First-principles data

When ordered Sc0.5In0.5N in R-3m is calculated with PBE, the elastic stiffness coefficient c13 is 88.16 GPa, the elastic stiffness coefficient c33 is 339.4 GPa and the elastic stiffness coefficient c44 is 76.32 GPa.

When zinc metasilicate in Imm2 is calculated with SevenNet-l3i5+D3(BJ) (machine-learned potential), the G_VRH is 82.24 GPa, the Young's modulus E in the Hill approximation is 215.5 GPa, the Voigt-Reuss-Hill Poisson ratio ν_VRH is 0.310, the longitudinal wave velocity of the polycrystalline aggregate is 7.502 km/s, the transverse acoustic velocity vT in polycrystalline form is 3.934 km/s and the Debye temperature ΘD from the average sound velocity is 633.5 K.

We ran AM05 on Pd3Ni4Ge4Si in I4mm (remark: doubtful: it includes the strain energy of another functional's geometry) and found that its E_f is -0.36 eV atom⁻¹.

When TaNbO5 in Pm (+1% biaxial strain in the (010) plane) is calculated with CHGNet 0.3.0 (machine-learned potential) (remark: doubtful), the total energy per atom referenced to zero strain is 4.283 meV atom⁻¹ and the direction-averaged in-plane stress σip (positive for tension) is 4.532 GPa.

When Ge1 Hf1 In2 O7 in Cm is calculated with PBE (remark: doubtful: it includes the strain energy of another functional's geometry), the E_f is -2.03 eV atom⁻¹.

We ran r²SCAN+D3(BJ) on Al3 As2 Ga1 Sb2 in Amm2 and found that its volume is 25.6 Å3/atom.

We ran HSE06@PBE on Hf1 O8 Si3 in C2 (same cell size and shape as GeSi3O8) and found that its theoretical energy gap is 7.13 eV.

When Ag3 Cu3 Sn2 in P4mm is calculated with r²SCAN, the cell length a is 3.292 Å, the length of lattice vector c is 12.38 Å, the density is 9.301 g/cc, the mean nearest-neighbour distance is 2.743 Å, the shortest bond length from Sn to its first coordination sphere is 2.802 Å and the longest Sn bond length in the first coordination shell is 3.560 Å.

We ran PBEsol on shandite Ni3Pb2S2 and found that its density is 9.053 g/cc, its mean nearest-neighbour distance is 2.337 Å, its cell length a is 5.556 Å, its length of lattice vector c is 13.48 Å and its mean distance between the nickel site and the 2 closest atoms is 2.164 Å. Experiment gives it a density of 8.867 g/cm³ (shandite (β), 298 K, X-ray density) and a = 5.576, c = 13.658 Å (β, shandite, 298 K, natural specimen, X-ray diffraction).

When Br6 Eu4 O1 in P63mc is calculated with PBE+U, the volume is 29.8 Å3/atom. In the lab, it shows a volume of 28.51 Å³/atom (diffraction).

When Mg2Zn3S4Se in R3m is calculated with PBE, the hole effective mass mh* harmonically averaged over directions is 0.624 m₀.

When alpha-magnesium (biaxially strained by +2% in the (0001) plane) is calculated with PBEsol (remark: without LO-TO splitting), the maximum zone-center phonon frequency (no LO-TO splitting) is 258 cm^-1. In experiments on unstrained Mg (hcp, P63/mmc), the highest zone-centre phonon is 7.23 THz (290 K, Γ3+ mode, from force-constant fit to measured phonon data).

When a two-dimensional (2D) nanosheet of O2 Pb1 Sn1 (in-plane strain: +2%, biaxial) is calculated with PET-MAD-S 1.6 (machine-learned potential), the softest optical mode frequency at q = 0 (negative if unstable) is 93.58 cm^-1.

When HfTi2SiO8 in Pmmm (at 7.5 GPa) is calculated with mBJ, the electron effective mass is 1.15 m₀.

When ScInAl2N4 in P3m1 (-2.25% biaxial strain in the (11-20) plane) is calculated with rSCAN, the volume is 12.3 Å3/atom.

When Ga2 Ge3 Te6 in R3m (biaxially strained by -2% in the (0001) plane) is calculated with rev-vdW-DF2, the volume is 26.9 Å3/atom.

We ran HSE06@PBE on a sheet of In2SeS (remark: doubtful) and found that its electron affinity (EA) is 4.23 eV.

We ran PET-OMat-S (machine-learned potential) on SnGe in F-43m and found that its G_VRH is 27.00 GPa, its Young's modulus E in the Hill approximation is 67.06 GPa, its elastic stiffness coefficient c11 is 67.46 GPa, its elastic stiffness coefficient c12 is 31.23 GPa and its elastic stiffness coefficient c44 is 35.28 GPa.

We ran GLLB-SC on beta-Si3N4 in P63/m and found that its electron effective mass is 0.42 m₀. Experimentally, Si3N4 (amorphous) has an electron mass of 0.5 m_e (film, approximate value).

When CaCu3Ru4O12 in Im-3 is calculated with PBEsol, the density of states within about 0.4 eV of the Fermi energy is 0.795 states/eV per atom and the maximum atom-resolved spin moment is 0.000 μ_B.

We ran HSEsol on Bi1 Fe1 O6 Sr2 in P4/mmm and found that its maximum atom-resolved spin moment is 4.123 μ_B.

We ran SevenNet-0 (machine-learned potential) on Hf1 O6 Sr1 Ti2 in Imm2 and found that its volume is 12.0 Å3/atom.

When selenium disulfide in C2 is calculated with PBE+D3(BJ), the theoretical direct gap Eg,dir is 1.605 eV.

When Ga2 La1 Rh3 in P6/mmm (biaxially strained by -1% in the (0001) plane) is calculated with PBEsol, the direction-averaged in-plane stress σip (positive for tension) is -2.352 GPa.

When tin in P63/mmc is calculated with PBE, the softest optical mode frequency at q = 0 (negative if unstable) is 25.58 cm^-1.

We ran PBEsol on La1 Nb2 O8 Y1 in C2 (+4.5% (010) biaxial strain, out-of-plane dimension fixed) and found that its electron effective mass is 1.30 m₀.

When BiS2 in P-3m1 is calculated with PBE+D3(BJ) (remark: doubtful: it relaxed to a cell whose proportions differ from the given one's by over 8%), the density of states within about 0.2 eV of the Fermi energy is 0.585 states/eV per atom, the mean Fermi speed is 5.984 10⁵ m/s and the ΔE relative to C2/m is 234.3 meV atom⁻¹.

When Pb1 Se2 Ta1 in P-6m2 (-2% uniaxial strain parallel to [11-20]) is calculated with r²SCAN, the density of states within about 0.2 eV of the Fermi energy is 0.393 states/eV per atom, the mean Fermi speed is 5.494 10⁵ m/s and the tension-positive uniaxial stress is -2.415 GPa.

We ran HSE03 on Ba8 H2 O1 P4 in I4/mmm and found that its theoretical energy gap is 1.07 eV.

We ran Stillinger-Weber (force field) on ordered Cd0.75Zn0.25Te in P-43m and found that its volume is 32.5 Å3/atom.

We ran LDA on LaTe in Pm-3m and found that its E_f is -1.53 eV atom⁻¹. Experiment gives LaTe (Fm-3m) a formation enthalpy of -279.2 kJ/mol, or -1.447 eV/atom (298 K, Knudsen effusion mass spectrometry).

When chalcopyrite CuInSe2 in I-42d (-3% uniaxial strain along [001], other dimensions held) is calculated with MACE-MPA-0+D3(BJ) (machine-learned potential) (remark: without LO-TO splitting), the maximum zone-center phonon frequency (no LO-TO splitting) is 226 cm^-1. Experiment gives unstrained CuInSe2 (I-42d) a highest zone-centre phonon of 212 cm⁻¹ (unpolarised far-infrared reflectivity).